Simulation summary

NbTiInO6 in #102 by evGW0 from r2SCAN => lowest direct quasiparticle bandgap at the evGW₀ level 3.99 eV
Lu2GeTe4 in Fd-3m by DFT-r2SCAN => high-frequency relative permittivity 12.59
silver aluminate in #122, gap: HSE06, wavelength: 532, thickness: 500 by r2SCAN with independent particles and HSE06's gap, at 532 nm => sub-direct-gap refractive index n(532 nm) 1.96, birefringence Δn at 532 nm for a photon energy below the direct gap 0.015
AlCu2RuSi in #99 by DFT-r2SCAN => calculated electronic band gap 0.0 eV
Li2RbAsS4 in #121 by DFT-r2SCAN => calculated minimum direct band gap 2.26 eV
NbIn3Te4 in #217 by DFT-HSE06 => calculated electronic band gap 1.3 eV
Sn4CaLi4Te7 in #11 by r2SCAN, of the electrons alone, at long wavelengths => index of refraction 3.755, refractive index anisotropy (Δn) 0.790
ordered KBr0.5Cl2.5 in #14 by r2SCAN+rVV10 => volume 28 Å3/atom
AgTi2(AsO4)3 in R-3c by DFT-HSE06 => calculated electronic band gap 3.6 eV
Pd2BiLiO4 in #129, temperature: 300 by Boltzmann equation in PET-MAD, on a structure that the potential relaxed and DFT didn't => coherence fraction κC/κL at room temperature (MLIP, BTE) 2 %, four-phonon scattering rate normalized to the total rate for heat-carrying phonons at room temperature (BTE with MLP force constants) 5 %, κ-weighted median phonon MFP (MLIP, BTE, 300 K) 79.2 nm
MgLi2Cl4 in #65 by DFT-HSE06 => calculated minimum direct band gap 7.29 eV
ScLuAs2 in #166 by r2SCAN+rVV10 => magnetization M 0.0 μB/atom
CuS2 in Pa-3 by isotropic Eliashberg theory in PBEsol => Tc (isotropic Migdal–Eliashberg) 1.4 K [observed: superconducting temperature 1.5 K (by resistivity and heat capacity, on a single crystal)]
ordered Sn0.5Si0.5F3 in #1 by DFT-HSE06 => calculated minimum direct band gap 6.45 eV, calculated E_gap with SO coupling 6.26 eV
LaCsF4 in #123 by DFT-r2SCAN => high-frequency relative permittivity 2.34, lowest optical phonon frequency at Γ 68 cm⁻¹, highest Γ-point phonon frequency including LO–TO splitting 380 cm⁻¹
AlAgNa2P2 in #72 by DFT-HSE06 => calculated electronic band gap 1.8 eV
sodium auride in #194 by DFT-r2SCAN => formation enthalpy -0.4 eV per atom
vacancy-ordered double perovskite cesium titanium(IV) bromide by r2SCAN+rVV10 with independent particles and r2SCAN+rVV10's gap, where absorption reaches 1 per μm (remark: by direct transitions alone, 0.22 eV above the indirect gap) => photon energy at α = 1 × 10⁴ cm⁻¹ 2.02 eV
HTeO2Cl in P212121 by r2SCAN+D4 => formation enthalpy -1.0 eV per atom
HoPb2SbO6 in #14 by DFT-r2SCAN (remark: 4f moments left out) => magnetization M 0.0 μB/atom
lithium calcium silicate in #31 by r2SCAN, of the electrons alone, at long wavelengths => index of refraction 1.678, refractive index anisotropy (Δn) 0.011
Tl3Sb in #167 by anisotropic Eliashberg theory in PBEsol => anisotropic Eliashberg Tc 2.9 K
ZnMg2TeO6 in #2 by DFT-r2SCAN => largest principal effective mass of holes 9.33 mₑ, vertical energy spacing from the valence band edge to the next band below 0.44 eV, minimum CB to CB+1 separation ΔE_min around the CBM 1.88 eV, minimum splitting between the top two valence bands near the VBM 0.08 eV, magnitude of the exchange splitting of the conduction band edge 0.00 eV, abs(Ev↑ − Ev↓) 0.00 eV
CsGaAs in P-6m2 by DFT-r2SCAN => formation enthalpy -0.3 eV per atom
NiK2S2 in #71, start: r²SCAN by G₀W₀@r2SCAN => minimum direct G0W0 band gap (r2SCAN starting point) 2.31 eV, offset of the smallest direct gap above the band gap in G0W0 starting from r2SCAN 0.36 eV
Zr6CoSn2 in P-62m by DFT-r2SCAN => volumetric mass density 7.27 g/cm3, energy relative to the most stable decomposition products 0 meV atom⁻¹, atomisation energy per atom 5.49 eV per atom, N(EF) 0.92 per eV per atom
CuNa2Sb in #63 by DFT-HSE06 => calculated electronic band gap 1.0 eV
IrGa3SeS2 in #8, start: r²SCAN by GW (G₀W₀@r2SCAN) => calculated electronic band gap 2.4 eV
ScAgS2 in #164 by DD-r2SCANH with spin-orbit coupling => calculated electronic band gap 1.9 eV
ScCaS2 in #166 by r2SCAN, from the optical spectrum => plasma frequency of the Drude term 4.31 eV
uranyl molybdate in #146 by r2SCAN+rVV10 => volumetric mass density 6.40 g/cm3, energy relative to the most stable decomposition products 102 meV atom⁻¹, atomisation energy per atom 6.21 eV per atom
NbSb2 in C2/m by DFT-r2SCAN => magnetization M 0.0 μB/atom